First-principles data

Ge1 S1 Se1 (No. 156), -1.5% [0001] uniaxial strain, lateral dimensions fixed; HSE06; calculated Eg 0.68 eV
rubidium bromide (No. 225), constrained to the RbCl lattice; PBEsol; calculated Eg 4.55 eV [lab value: unstrained RbBr (rock salt, Fm-3m): band gap = 7.2 eV (mostly low-temperature values)]
Mo2 Ru1 W1 (No. 225), constrained to the NbWMo₂ lattice; PBEsol; calculated Eg 0.00 eV
Zr2HfN3 (P-3m1), on the lattice of Zr2TiN3; PBE; calculated Eg 0.00 eV
ordered Na₀.₇₅Li₀.₂₅Cl (No. 221); PBE+D4; calculated Eg 5.17 eV
Lu1 Pb1 Pd2 (No. 225), constrained to the LuPd₂Sn lattice; LAK; calculated Eg 0.00 eV
zinc-blende indium monophosphide (No. 216), (001)-plane biaxial strain: +1.5%, cell clamped out of plane; AM05; calculated Eg 0.43 eV [lab value: unstrained InP (cubic (-43m), F-43m): band gap = 1.35 eV]
As4 Br1 K1 O6 (No. 191), constrained to the KAs₄O₆Cl lattice; PBEsol+SOC; calculated Eg 2.91 eV
Ga2AlAs3 (P3m1); HSE06@PBE; calculated Eg 1.54 eV
boron antimonide (No. 216); PBEsol+D3(BJ); calculated Eg 0.67 eV
NiCuSn (I4mm); PBEsol; calculated Eg 0.00 eV
1T-stannic sulfide; PBEsol+D3(BJ); calculated Eg 1.03 eV [lab value: band gap = 2.1 eV (n-type)]
ordered Sn₀.₂₅Si₀.₇₅ (No. 160); LDA (remark: doubtful: the gap is so narrow that the bands may be crossed or inverted); calculated Eg 0.11 eV
Ni1 Ru1 (No. 166); PBEsol; calculated Eg 0.00 eV
molybdenum (No. 229), at 2.5 GPa; WC; calculated Eg 0.00 eV [lab value: Mo (Im-3m) at ambient pressure: band gap = 0 eV (a metal, no gap)]
AuCd (P63/mmc), on the lattice of AuSn; PBE; calculated Eg 0.00 eV
rock-salt strontium monosulfide, +1.2% strain applied along the [111] axis; B3LYP; calculated Eg 4.24 eV [lab value: unstrained SrS (rock salt, Fm-3m): band gap = 4.3 eV (indirect)]
P1 Sr1 (No. 189); PBEsol; calculated Eg 0.41 eV
vacancy-ordered double perovskite rubidium hexabromotellurate(IV) (No. 225); HSE06@PBE; calculated Eg 2.57 eV [lab value: optical gap = 2.07 eV (powder, UV-visible absorption edge)]
Li2O (Fm-3m); HSE06; calculated Eg 6.60 eV [lab value: optical gap = 6.6 eV (optical absorption)]
β-silver monoiodide, at 2 GPa; GFN1-xTB (tight binding); calculated Eg 2.66 eV [lab value: AgI (P63mc) at ambient pressure: band gap = 2.8 eV]
antifluorite dirubidium selenide (No. 225), (001)-plane biaxial strain: -2.25%, cell clamped out of plane; HSE06@PBE; calculated Eg 2.72 eV
rutile tin(IV) oxide, at 12 GPa; PBEsol; calculated Eg 1.47 eV [lab value: SnO2 (P42/mnm) at ambient pressure: band gap = 3.5 eV (approximate)]
CaZn2P2 (P-3m1); RPBE+D3; calculated Eg 0.97 eV